Computed values

Compound; Space group; Case; Method; Remark; Result; experimental value
indium sulfide InS; -; ultrathin sheet, +1.2% uniaxial strain along a shortest lattice vector; PBE+D3(BJ)+SOC; -; ionization potential (IP) 6.28 eV; -
strontium copper nitride SrCu₂N₂; P2/m; -0.75% biaxial strain in the (010) plane; PBE; -; cell volume per atom 14.2 A^3/atom; -
MoSi2-type AlAu₂; -; -; PBEsol; -; "mean density of states in a window of roughly ±0.2 eV centred on E_F 0.239 states/eV per atom; mean Fermi speed 11.55 10⁵ m/s"; -
Ba4PdO6; R-3c; +1.6% biaxial strain in the (10-10) plane; r2SCAN; -; "c 12.91 Å; density 6.391 g/cc; mean nearest-neighbor separation 2.320 Å; minimum first-shell coordination distance d_min of Ba 2.632 Å; maximum distance from Ba to its first-shell neighbors 2.972 Å; lattice strain perpendicular to the (10-10) planes -1.283 %"; -
InScSi₂O₇; C2; -; r2SCAN0; -; theoretical lowest direct bandgap 6.612 eV; -
CoAg₂Al₃ intermetallic; P3m1; -2% uniaxial strain along [1-100]; MACE-MPA-0 (machine-learned potential); -; cell volume per atom 15.1 A^3/atom; -
AlIn₂SbAs₂; I-4m2; -; PBE; -; "unit-cell parameter a 4.372 Å; c 18.51 Å; density 4.959 g/cc; mean nearest-neighbor separation 2.635 Å; minimum first-shell coordination distance d_min of As 2.542 Å; maximum distance from As to its first-shell neighbors 2.688 Å"; -
gallium aluminum arsenide Ga₃AlAs₄; Pm; -2% biaxial strain in the (001) plane; PBEsol; -; "maximum distance from Ga to its first-shell neighbors 2.467 Å; lattice strain perpendicular to the (001) planes 0.924 %"; -
manganese palladium antimonide MnPd₂Sb; Pm-3m; -; PBE; -; cell volume per atom 17.2 A^3/atom; MnPd2Sb (Fm-3m): volume 16.57 Å³/atom (diffraction)
SnS2; -; sheet; HSE06; -; electron affinity (EA) 5.02 eV; -
GeSi₃; R3m; at 1 GPa; GFN1-xTB (tight binding); -; cell volume per atom 22.3 A^3/atom; -
wurtzite AlSb; -; -3% biaxial strain in the (0001) plane; GLLB-SC; -; theoretical lowest direct bandgap 2.253 eV; unstrained AlSb (F-43m): smallest direct gap 2.3 eV
hafnium titanium molybdenum nitride HfTi₂Mo₃N₆; P3m1; -; PBE; doubtful: it includes the strain energy of another functional's geometry; formation energy from the elements -0.88 eV per atom; -
zirconium titanium nitride ZrTi₅N₆; C2/m; -; SevenNet-l3i5 (machine-learned potential); -; cell volume per atom 10.0 A^3/atom; -
barium ruthenium oxide Ba₃Ru₂O₇; I4/mmm; -; r2SCAN; -; "mean density of states in a window of roughly ±0.4 eV centred on E_F 0.259 states/eV per atom; spin polarisation near the Fermi level -60.86 %; maximum local spin moment 1.555 μ_B"; -
Hg₅S₃Se₂; R-3m; -; MACE-MPA-0 (machine-learned potential); -; formation energy from the elements 0.00 eV per atom; -